Calculated properties

## CuVO3 in Im-3
GGA-PBEsol results
volume per atom: 9.3 Å³/atom

## cubic Cd2Si in No. 225
r²SCAN results
remark: doubtful
volume per atom: 22.1 Å³/atom

## monoclinic Na3TaF8 in No. 15
GGA-PBEsol results
volume per atom: 12.4 Å³/atom
measured: volume 12.28 Å³/atom (153 K, diffraction)

## hexagonal LuAgSi in No. 189
GGA-PBEsol results
volume per atom: 18.4 Å³/atom

## monoclinic ordered Ge0.875Si0.125 in No. 8, ε_[100] = +1.5%, uniaxial
Tersoff (force field) results
volume per atom: 22.5 Å³/atom

## rhombohedral MoAsF6 in No. 148
GGA-PBEsol results
volume per atom: 14.3 Å³/atom

## trigonal Li2Ta2SeTe3 in No. 156, under 4 GPa
HSE results
volume per atom: 19.9 Å³/atom

## Ag2SiTe3 in Imm2
HSE results
volume per atom: 30.6 Å³/atom

## Sr4Ti3O10 in I4/mmm, at 9 GPa
rigid-ion Morse (force field) results
volume per atom: 12.1 Å³/atom

## TiSe3 in Cmcm, +1.2% biaxial strain in the (010) plane
r²SCAN+D3(BJ) results
volume per atom: 22.2 Å³/atom

## hexagonal MgZrPd in No. 189
GGA-PBEsol results
volume per atom: 18.5 Å³/atom

## C2H6Cd in P21/c
r²SCAN+D3(BJ) results
volume per atom: 10.0 Å³/atom
measured: volume 11.16 Å³/atom (150 K, diffraction)

## Sc3VRu4 in R-3m, -1.5% biaxial strain in the (0001) plane
PET-OMat-S (machine-learned potential) results
volume per atom: 15.5 Å³/atom

## HgZn4S2Se3 in R3m, -1.6% biaxial strain in the (10-10) plane
GGA-PBEsol results
volume per atom: 21.9 Å³/atom

## wurtzite GeC in P63mc, -1.5% biaxial strain in the (0001) plane
GFN1-xTB (tight binding) results
volume per atom: 12.1 Å³/atom

## YC in Cmcm
GGA-PBEsol results
volume per atom: 15.6 Å³/atom

## Cs4Mg2Cd2Sb3As in Fmm2
GGA-PBEsol results
volume per atom: 34.1 Å³/atom

## orthorhombic Al8SiCN4S2 in No. 38, ε_[100] = -4.5%, uniaxial
GGA-PBEsol results
volume per atom: 13.6 Å³/atom

## monoclinic Mo5Re in No. 12
MACE-MPA-0 (machine-learned potential) results
volume per atom: 15.5 Å³/atom

## tetragonal Fe4CoGa5 in No. 123, under biaxial strain of +1% in the (001) plane
GGA-PBEsol results
volume per atom: 11.7 Å³/atom

## rhombohedral Y3C2 in No. 166
GGA-PBEsol results
volume per atom: 20.6 Å³/atom

## hexagonal CsKPdSi2 in No. 187
GGA-PBEsol results
volume per atom: 39.6 Å³/atom

## trigonal Ga6TeSe2S3 in No. 156
DFT-LDA results
volume per atom: 22.7 Å³/atom

## orthorhombic Fe4Pt3Mn in No. 47
GGA-PBEsol results
volume per atom: 13.1 Å³/atom